DFT results

ZrSiS4 [I41/amd, tetragonal] / rSCAN / calculated smallest direct gap: 2.038 eV
La4ScGa3O12 [P-1], on the lattice of La4AlGa3O12 / HSE06 / calculated smallest direct gap: 6.346 eV / G_Hill: 98.14 GPa / Young's modulus (Voigt–Reuss–Hill average): 256.3 GPa / Poisson's ratio from the Hill-averaged bulk and shear moduli: 0.306 / speed of sound (longitudinal, polycrystalline): 6.975 km/s / isotropic aggregate V_S: 3.687 km/s
SiO2 (silica) [P6322, hexagonal], uniaxial ε_[0001] = -2.4%, ε_⊥ = 0 / HSE06 / calculated smallest direct gap: 7.343 eV / m_h* (harmonic average over directions): 1.558 mₑ / strain energy: 7.649 meV/atom / applied uniaxial stress (σ > 0 for tension): -6.040 GPa [measured: unstrained SiO2 (P42/mnm): optical gap = 8.75 eV (single crystal, 290 K, optical absorption threshold)]
C6Cl2N2S4 [P21/c, monoclinic], +1.2% (001) biaxial strain / LDA / calculated smallest direct gap: 0.959 eV